Calculated properties

When V6FeGa [Pm-3] is calculated with r2SCAN meta-GGA, the shear elastic modulus is 93 GPa and the Young's modulus is 237 GPa.
We ran r2SCAN+rVV10 on ZnTe [F-43m] and found that its enthalpy of formation is -0.5 eV atom⁻¹. Measurements on ZnTe (F-43m) find a formation enthalpy of -119.2 kJ/mol (experimental value from handbooks).
When Ba5Sb2O2 [Ima2] is calculated with DD-r2SCANH with spin-orbit coupling, the smallest vertical gap relative to the band gap Eg, both from DD-r2SCANH is 0.07 eV.
We ran r2SCAN meta-GGA on Zr3GeO8 [I-42m] and found that its density ρ is 5.97 g/cc, its decomposition energy (negative if stable) is 2 meV per atom and its energy of cohesion is 6.91 eV atom⁻¹.
We ran r2SCAN meta-GGA on La4WSi5O18 [P1] and found that its density ρ is 4.58 g/cc, its decomposition energy (negative if stable) is 127 meV per atom and its energy of cohesion is 6.67 eV atom⁻¹.
We ran HISS on AgGaOS [P21/c] and found that its calculated HISS band gap is 2.46 eV and its calculated difference between the lowest direct and fundamental band gaps (E_dir − Eg) in HISS is 0.15 eV.
When bismuth iron oxide (BiFeO) [P2/c] is calculated with r2SCAN+rVV10, the V/N is 18 Å^3/atom.
When the (112) surface of TbPdGa2 [Cmcm] is calculated with r2SCAN meta-GGA, the workfunction is 4.0 eV.
We ran the study of adsorption in HSE06+D4 (starting from r2SCAN's structures) on the (110) surface of Mo3Al2C [P4132] and found that its ΔE_ads of H (HSE06-D4) is -1.03 eV.
When a Pd_{Al} center in Ag2Al2Se3S [C2] is calculated with the study of a defect (r2SCAN, against HSE06's band edges), the E_form (mid-gap Fermi level, growth conditions favoring the defect) is 1.77 eV and the defect formation energy at mid-gap on the lowest-energy site under the most favorable growth conditions is 1.77 eV.
We ran DFT-LDA on Ta3Ge [I-4] and found that its V/N is 17 Å^3/atom.
We ran r2SCAN+rVV10 on Ac2PtTe [P63/mmc] and found that its V/N is 34 Å^3/atom.
When chromium titanium telluride (CrTiTe4) [C2/m] is calculated with r2SCAN+rVV10, the V/N is 27 Å^3/atom.
When In2(CN2)3 [R-3c] is calculated with HSE06 hybrid DFT, the calculated VBM–CBM gap is 3.4 eV.
When PdSiSe3 [C2/m] is calculated with r2SCAN+rVV10, the calculated VBM–CBM gap is 1.1 eV.
When a neutral Va_{O} center in lithium vanadium oxide (Li4V5O10) [P1] (O-rich) is calculated with r2SCAN+U, the formation enthalpy is 5.1 eV.